Simulation summary

[DFT-r2SCAN] LiRu15B24 (space group #156): cell volume per atom = 9.3 A^3/atom
[r²SCAN+rVV10] Y5GeTe5 (space group C2/m): cell volume per atom = 30.8 A^3/atom
[r²SCAN+rVV10] Mg2ZnAs2 (space group #156): cell volume per atom = 19.8 A^3/atom
[r²SCAN+rVV10] Nb3AsTe3 (space group #176): cell volume per atom = 24.0 A^3/atom
[DFT-r2SCAN] ordered Cd0.2Zn0.8O (space group #36): cell volume per atom = 12.6 A^3/atom
[HSE06+D3] ThHOCl (space group #164): cell volume per atom = 16.6 A^3/atom
[DFT-r2SCAN] PrMnCoGe2 (space group #119): cell volume per atom = 17.9 A^3/atom
[DFT-HSE06] Pr2Sn2O7 pyrochlore: cell volume per atom = 13.7 A^3/atom
[r²SCAN+rVV10] mitrofanovite Pt3Te4: cell volume per atom = 23.7 A^3/atom [measured: volume 23.21 Å³/atom (diffraction)]
[r²SCAN+rVV10] CdAl4P4Se (space group #8): cell volume per atom = 21.6 A^3/atom
[r²SCAN+U] LiV2O5 (space group Pmn21): cell volume per atom = 11.8 A^3/atom [measured: LiV2O5 (Cmcm): volume 12.53 Å³/atom (diffraction)]
[r²SCAN+rVV10] RuIn7Ga8Sb16 (space group #121): cell volume per atom = 30.9 A^3/atom
[r²SCAN+rVV10] ThFe2SiC (space group Cmcm): cell volume per atom = 14.8 A^3/atom
[DFT-r2SCAN] Sc8ZrTi9B36 (space group #166): cell volume per atom = 9.3 A^3/atom
[DFT-r2SCAN] CuMgInTe3 (space group Cm): cell volume per atom = 31.5 A^3/atom
[DFT-r2SCAN] Pr2InGe2 (space group #127): cell volume per atom = 25.4 A^3/atom [measured: volume 24.66 Å³/atom (diffraction)]
[DFT-r2SCAN] AlB2-type CrB2, treated as non-magnetic: cell volume per atom = 7.4 A^3/atom [measured: CrB2 (P6/mmm): volume 7.82 Å³/atom (diffraction)]
[DFT-r2SCAN] Ti4NiC2 (space group Cmcm): cell volume per atom = 12.4 A^3/atom
[DFT-r2SCAN] Zr10Si3Sb3H (space group #189), treated as non-magnetic: cell volume per atom = 19.8 A^3/atom
[DFT-r2SCAN] Sc16TiGe15O56 (space group #166): cell volume per atom = 10.1 A^3/atom
[DFT-r2SCAN] IrWO6 (space group #14): cell volume per atom = 12.8 A^3/atom
[DFT-r2SCAN] CdAlBiTe (space group #31): cell volume per atom = 33.5 A^3/atom
[DFT-r2SCAN] ZrCd (space group #129): cell volume per atom = 21.8 A^3/atom
[r²SCAN+rVV10] Tl2CaSe2 (space group #166): cell volume per atom = 29.6 A^3/atom
[DFT-r2SCAN] Co7Ni3 (space group #38): cell volume per atom = 10.6 A^3/atom
[DFT-r2SCAN] Tm2Ni4Ga3 (space group #64): cell volume per atom = 15.0 A^3/atom
[vdW-DF-cx] Bi2MnTe4 (space group #166): cell volume per atom = 30.8 A^3/atom [measured: volume 31.69 Å³/atom (diffraction)]
[DFT-HSE06] CaLa2SnO6 (space group #148): cell volume per atom = 14.5 A^3/atom
[r²SCAN+rVV10] CaNiIn4 (space group #63): cell volume per atom = 22.0 A^3/atom [measured: volume 22.13 Å³/atom (diffraction)]
[HSE06+D3] Sb16Se21S3 (space group P-1): cell volume per atom = 25.3 A^3/atom
[DFT-r2SCAN] DyTl3 (space group #221): cell volume per atom = 26.3 A^3/atom
[r²SCAN+rVV10] Mg2CdTeSe2 (space group #9): cell volume per atom = 28.9 A^3/atom